Simulation summary

- Zn₃GaAlS₆ [R3m]: BEEF-vdW volume per atom 20.3 Å³/atom
- La₂AsBr₂ [C2/m]: rVV10 volume per atom 32.9 Å³/atom
- ordered TlI₀.₅Cl₀.₅ [Pm]: optPBE-vdW volume per atom 38.1 Å³/atom
- MoRh [P4/mmm]: vdW-DF2 volume per atom 15.8 Å³/atom
- B19 VPt [Pmma], +4.5% uniaxial strain along [001]: rVV10 volume per atom 14.9 Å³/atom; vs experiment: unstrained VPt (P4/mmm): volume 14.08 Å³/atom (diffraction)
- Ga₂AlSb₃ [P3m1]: DFT-PBEsol volume per atom 28.7 Å³/atom
- Sr₂AuN [R3m]: DFT-r2SCAN volume per atom 24.3 Å³/atom; vs experiment: Sr2AuN (Cmcm): volume 23.61 Å³/atom (diffraction)
- Ag₂Cu₃ [C2/m]: DFT-PBEsol volume per atom 13.5 Å³/atom
- MgAl₂S₄ [P4̄2m]: DFT (LDA) volume per atom 20.8 Å³/atom; vs experiment: MgAl2S4 (Pnma): volume 19.10 Å³/atom (diffraction)
- Mg2Al2S2Se3 [P-3m1]: PET-MAD-S 1.6+D3(BJ) (machine-learned potential) volume per atom 21.7 Å³/atom
- Nb₄C₃ [C2/m]: PET-MAD-S 1.6 (machine-learned potential) volume per atom 12.6 Å³/atom
- VTi₃C₄ [I4/mmm]: mBEEF volume per atom 9.7 Å³/atom
- Mg₄AuCu [I422]: SOGGA11 volume per atom 19.9 Å³/atom
- ordered Mg₀.₅Zn₀.₅S [Pmc2₁]: PET-MAD-S 1.6 (machine-learned potential) volume per atom 21.1 Å³/atom
- Ca2CdBr6 [C2/m]: rVV10 volume per atom 31.2 Å³/atom
- Mg₃Cd₃Se₅Te [P3m1], -0.8% [0001] uniaxial strain: MACE-MPA-0 (machine-learned potential) volume per atom 29.6 Å³/atom
- MgHfPtZn [F4̄3m], -1.5% equibiaxial strain in (001): DFT-PBEsol volume per atom 16.5 Å³/atom
- RuPt [P4/mmm]: DFT-PBEsol volume per atom 14.1 Å³/atom
- V6IrAl [Pm-3]: DFT-r2SCAN volume per atom 13.5 Å³/atom
- RbCsMgBrCl₃ [I4mm], +2% equibiaxial strain in (001): PET-OMAD-S (machine-learned potential) volume per atom 31.3 Å³/atom
- Co2STe [P-4m2]: DFT-PBEsol volume per atom 17.1 Å³/atom
- Cs₂SeF₂BrCl₃ [Fmm2]: DFT-PBEsol volume per atom 29.1 Å³/atom
- VSe [P6₃/mmc], -1.6% equibiaxial strain in (0001): DFT-HSE06 (remark: not the ground state) volume per atom 19.0 Å³/atom; vs experiment: unstrained VSe (P63/mmc): volume 16.59 Å³/atom (diffraction)
- NbCo [P4/mmm]: HSE12s volume per atom 13.8 Å³/atom